According to revTPSS, Sr2AlNbO6 (P4/mmm) (P4/mmm order with 33% unlike pairs) (remark: doubtful: it includes the strain energy of another functional's geometry) has an energy relative to the ordered Fm-3m structure of 65.45 meV/atom.
According to LDA, Zn4GeSb3 (No. 221) (on the lattice of Au4GeSb3) has a density of states within about 0.2 eV of the Fermi energy of 0.488 states/eV per atom.
At the r2SCAN-L level, Mg3Y4Sn (No. 166) (-2.4% uniaxial strain along [11-20]) shows a density of states within about 0.2 eV of the Fermi energy of 0.740 states/eV per atom.
At the mBEEF level, SnSi5 (No. 21) shows a calculated lowest direct bandgap of 0.855 eV.
According to r2SCAN, Ir2NiAg3 (No. 12) has a ρ of 14.21 g/cm³, an average nearest-neighbor distance of 2.701 angstrom, a cell length a of 9.591 angstrom, a lattice parameter b of 2.718 angstrom, a unit-cell edge length c of 7.649 angstrom and a conventional-cell β of 116.0 deg.
At the PBEsol level, Na2ScBiSe2S2 (No. 10) (+1% biaxial strain in the (001) plane) shows a hole effective mass (harmonic mean over directions) of 0.393 mₑ, a 50th-percentile optical transition energy of 4.043 eV, a strain energy Es of 1.361 meV/atom and a ⟨σ∥⟩ (tension positive) of 1.017 GPa.
At the r2SCAN level, Ba2IrNiZn6 (No. 166) (-2% uniaxial strain along [1-100]) shows a volume per atom of 21.4 Å³/atom.
At the PBEsol level, InSnSb (No. 160) shows a ΔHf of 0.00 eV per atom.
According to PBEsol, MgTaPd6 (No. 123) has a lowest Γ-point phonon frequency excluding acoustic modes (imaginary reported as negative) of 111.3 cm^-1.
According to PBEsol, CuNiSbS3 (No. 19) (+1% biaxial strain in the (001) plane) (remark: doubtful: the gap is so narrow that the bands may be inverted) has a hole effective mass (harmonic mean over directions) of 0.573 mₑ.
According to r2SCAN, Cu8Si (I4/mmm) has a ΔHf of -0.03 eV per atom.
At the LDA level, W2NbS2Se2Te2 (No. 156) shows a density of states within about 0.2 eV of the Fermi energy of 0.506 states/eV per atom.
According to MACE-MPA-0 (machine-learned potential), Ag2Nb2SeS5 (No. 8) (at 3 GPa) has a volume per atom of 19.1 Å³/atom.
At the rev-vdW-DF2 level, MnS2 (No. 186) shows an orbital moment m_orb of the most strongly magnetic element of 0.000 Bohr magnetons and a Poisson's ratio (Voigt–Reuss–Hill average) of 0.271.
According to optB88-vdW, Cu2ZnTiS4 (No. 82) has a hole effective mass (harmonic mean over directions) of 1.181 mₑ, a Voigt–Reuss–Hill shear modulus of 19.57 GPa, a polycrystalline Young's modulus (Hill) of 54.32 GPa, a stiffness matrix element C11 of 98.61 GPa and a stiffness matrix element C12 of 69.47 GPa.
According to vdW-DF-cx, Sc4PtNi2Ga (No. 166) has a ΔHf of -0.74 eV per atom.
According to LDA, FeRhIr4 (No. 38) has a density of states within about 0.2 eV of the Fermi energy of 1.171 states/eV per atom, a near-EF spin polarization of 19.44 % and a largest atomic spin magnetic moment of 2.255 Bohr magnetons.
According to AM05+U, ordered Sr0.75Ca0.25O (No. 221) has a calculated lowest direct bandgap of 3.242 eV.
According to rev-vdW-DF2, Pb2Sn6Se7S (Cm) (+1% biaxial strain in the (010) plane) has a volume per atom of 27.5 Å³/atom.
At the PET-OMat-S (machine-learned potential) level, PbHgSi2P4 (No. 82) (remark: doubtful: it relaxed to a cell whose proportions differ from the given one's by over 8%) shows a volume per atom of 23.1 Å³/atom.
According to PBEsol+DMFT, Mn3CoGa4 (No. 123) has a largest long-lived d-shell local moment in the paramagnetic state of 2.557 Bohr magnetons and an instantaneous d-shell moment (maximum over sites) of 2.969 Bohr magnetons.
According to MACE-MPA-0 (machine-learned potential), Hg3Zn2CdS3Se3 (No. 8) has a Voigt–Reuss–Hill shear modulus of 16.31 GPa, a polycrystalline Young's modulus (Hill) of 43.91 GPa, a Poisson's ratio (Voigt–Reuss–Hill average) of 0.346, a longitudinal acoustic velocity (polycrystalline average) of 3.342 km/s, a transverse elastic wave velocity in the polycrystal of 1.623 km/s and a Debye temperature from elastic constants of 182.5 K.
According to r2SCAN, LaY2Co2B2O3 (No. 139) has a density of states within about 0.2 eV of the Fermi energy of 0.318 states/eV per atom.
According to r2SCAN, Ca4Ir2Co2AlGa (No. 5) has a density of states within about 0.2 eV of the Fermi energy of 0.481 states/eV per atom, a near-EF spin polarization of 2.23 % and a largest atomic spin magnetic moment of 1.407 Bohr magnetons.
According to optB88-vdW, Cr3Pd (No. 223) (remark: doubtful: it includes the strain energy of another functional's geometry) has a ΔHf of 0.25 eV per atom.
At the LDA level, L10 FePt (P4/mmm) shows a volume per atom of 13.0 Å³/atom. Measurements on it find a volume of 13.80 Å³/atom (diffraction).
According to HSE06+D3(BJ), C7H11NO5 (No. 2) (+1% uniaxial strain along [010]) has a calculated lowest direct bandgap of 3.976 eV and a uniaxial tensile stress (negative in compression) of 0.116 GPa.
At the PET-OMAD-S+D3(BJ) (machine-learned potential) level, zircon-type ScVO4 (+2% biaxial strain in the (001) plane) shows a volume per atom of 11.7 Å³/atom. In experiments on unstrained ScVO4 (I41/amd), the volume is 11.72 Å³/atom (diffraction).
According to r2SCAN, ZrIn2Ga (I4/mmm) has a density of states within about 0.2 eV of the Fermi energy of 0.285 states/eV per atom and a Fermi-surface average of vF of 7.678 10⁵ m/s.
At the PBEsol level, Rb2NaZnF6 (No. 225) shows a ρ of 4.134 g/cm³, an average nearest-neighbor distance of 2.189 angstrom, a cell length a of 8.433 angstrom and an avg. NN distance at the Rb site (12 neighbors) of 2.986 angstrom.
At the r2SCAN level, post-perovskite Fe2O3 (No. 63) shows a cell length a of 2.836 angstrom, a lattice parameter b of 9.402 angstrom, a unit-cell edge length c of 7.198 angstrom, a ρ of 5.527 g/cm³, an average nearest-neighbor distance of 2.007 angstrom and a shortest Fe–neighbor distance in the first coordination shell of 2.002 angstrom. Experimentally, Fe2O3 (R-3c) has a density of 5.3 g/cm³ (native mineral).
At the PBEsol level, Pt2Pd5 (No. 12) (+1% biaxial strain in the (001) plane) shows a volume per atom of 14.7 Å³/atom.